DFT-LDA gives a sheet of HfSSe an IP of 5.87 eV.
Experiment gives BeTe (zinc blende (B3), F-43m) a bulk modulus of 66.8 GPa (powder, 300 K). DFT (PBEsol) gives B8 BeTe a bulk elastic modulus of 75 GPa.